Calculations on barium nickelate (P6_3mc) with MN12-SX yield a calculated band gap of 3.4 eV.
Calculations on GeSi3C6 (Cm) (at 15 GPa) with PBEsol yield a cell volume per atom of 9 Å3/atom.
With MACE-MPA-0 (machine-learned potential), we obtain for PtCoSi (P4/nmm) a C44 of 32.92 GPa, a Poisson's ratio (Voigt–Reuss–Hill average) of 0.389, a polycrystalline longitudinal sound velocity of 4.825 km/s, a vt (polycrystal) of 2.057 km/s and a Debye temperature from elastic constants of 295.3 K.
Calculations on HfNi5 (Cmmm) with r2SCAN yield a N(E) within ~0.2 eV of EF of 0.996 states/eV per atom.
Calculations on orthorhombic Cu2GeSe3 (Imm2) with BEEF-vdW yield a N(E) within ~0.2 eV of EF of 0.180 states/eV per atom.
Calculations on Sr2IrCd (Cm) (+1.5% isotropic strain within the (001) plane) with PBEsol yield a cell volume per atom of 35 Å3/atom.
With r2SCAN, we obtain for ScInS2 (R-3m) (remark: without LO-TO splitting) an ω_max(Γ) of 314 cm-1.
Calculations on NiGaO3 (P6_3/mmc) with LDA yield a N(E) within ~0.2 eV of EF of 0.288 states/eV per atom, a spin polarization around the Fermi energy of 80.04 % and a maximum spin magnetic moment on a single atom of 0.720 μ_B.
With r2SCAN, we obtain for gallium(III) phosphide (P4_2/mnm) a lowest q = 0 optical phonon frequency ν_opt (minus sign if imaginary) of 31.66 cm-1, an average lattice thermal conductivity at 300 K of 51.72 W/m-K, a lattice thermal conductivity perpendicular to the c axis at 300 K of 44.89 W/m-K, a lattice thermal conductivity κL along c at 300 K of 65.39 W/m-K and an isotropic average of the lattice thermal conductivity tensor at 300 K in the absence of isotopic disorder of 54.02 W/m-K. As measured, GaP (F-43m) has a thermal conductivity of 0.77 W/(cm K), or 77 W/(m K) (300 K, n-type) and a thermal conductivity of 110 W/(m K) (300 K). As measured, GaP (cubic, F-43m) has a thermal conductivity of 0.77 W/(cm K) (300 K).
With PBEsol, we obtain for YAuOS (R-3m) a lowest q = 0 optical phonon frequency ν_opt (minus sign if imaginary) of -51.57 cm-1.
Calculations on RhCu2 (C2/m) with r2SCAN yield a heat of formation of 0.1 eV atom⁻¹.
Calculations on Hf2N2Te (Immm) with MACE-MPA-0+D3(BJ) (machine-learned potential) yield a modulus of rigidity (Hill average) of 43.54 GPa, a VRH Young's modulus of 116.3 GPa, a Poisson's ratio (Voigt–Reuss–Hill average) of 0.336, a polycrystalline longitudinal sound velocity of 4.359 km/s, a vt (polycrystal) of 2.166 km/s and a Debye temperature from elastic constants of 274.4 K.
With r2SCAN, we obtain for SrCaGe2Se4 (P2/m) (+2.4% isotropic strain within the (001) plane) (remark: without LO-TO splitting) an ω_max(Γ) of 199 cm-1.
Calculations on c-boron nitride (+1.2% [001] uniaxial strain) with HSE06 yield a calculated Eg^dir of 10.46 eV. Experimentally, BN (hexagonal (h-BN), P63/mmc) has a smallest direct gap of 6.45 eV (film, doped, 300 K, photocurrent excitation spectroscopy).
With r²SCAN+D3(BJ)+SOC, we obtain for CdZnSeTe (P3m1) (-3% isotropic strain within the (0001) plane) a cell volume per atom of 27 Å3/atom.
With LDA, we obtain for germanium ditelluride (I4/mmm) (cell parameters taken from SnTe2) a N(E) within ~0.2 eV of EF of 0.523 states/eV per atom.
Calculations on Ga2Al4N3P3 (Cm) with r2SCAN yield a harmonic mean of the directional hole effective masses of 0.455 m0.
With r2SCAN, we obtain for TiMo3S5Te3 (P3m1) (remark: doubtful: it includes the strain energy of another functional's geometry) a heat of formation of -0.8 eV atom⁻¹.
With r2SCAN, we obtain for Al2PAs (Pmn2_1) a crystal density of 3.061 g/cc, a ⟨dNN⟩ of 2.392 Å, a unit-cell parameter a of 3.944 Å, a cell parameter along the b axis of 7.889 Å, a c-axis lattice parameter of 5.573 Å and an average nearest-neighbor distance at the 4-coordinate Al site of 2.415 Å.
With PBEsol, we obtain for Ca2Pd3 (Immm) a heat of formation of -0.6 eV atom⁻¹.
With vdW-DF3-opt2, we obtain for Sc4Au3Tl (R-3m) (at 3 GPa) a N(E) within ~0.2 eV of EF of 0.887 states/eV per atom.
Calculations on Sc2SiSe (P4/mmm) with r2SCAN yield a cell volume per atom of 20 Å3/atom.
With rev-vdW-DF2, we obtain for Sc2GeS (R-3m) a calculated band gap of 0.0 eV.
With PBEsol, we obtain for YAlC (Cmcm) a N(E) within ~0.2 eV of EF of 0.136 states/eV per atom, a modulus of rigidity (Hill average) of 76.21 GPa, a VRH Young's modulus of 184.8 GPa, a directionally averaged bare plasma frequency of 2.817 eV, a direction-averaged ρλ of 38.51 10⁻¹⁶ Ω m² and a Poisson's ratio (Voigt–Reuss–Hill average) of 0.213.
With SevenNet-0 (machine-learned potential), we obtain for CuInSi2O6 (R32) a cell volume per atom of 9 Å3/atom.
Calculations on BaSrTe2O6 (R-3) with r²SCAN+D4 yield a CBM effective mass of 2.47 m0.
Calculations on SnGe2Sb2Te6 (R3m) with rVV10 yield a heat of formation of -0.1 eV atom⁻¹.
Calculations on CaCuTeF (P4/nmm) with vdW-DF3-opt2 yield a C44 of -0.47 GPa.
Calculations on La2InGa3Al4 (Amm2) (-1.6% [001] uniaxial strain) with SevenNet-l3i5 (machine-learned potential) yield a cell volume per atom of 22 Å3/atom.
Calculations on Cs2PbS2O8 (R-3m) with LDA yield a CBM effective mass of 1.16 m0.
Calculations on Cu3Sn (P6_3/mmc) (+1.5% isotropic strain within the (11-20) plane) with HSE06 (remark: without LO-TO splitting) yield an ω_max(Γ) of 196 cm-1.
With r2SCAN, we obtain for Sr2NbO4 (I4/mmm) (cell parameters taken from Ba2NbO4) (remark: without LO-TO splitting) an ω_max(Γ) of 523 cm-1.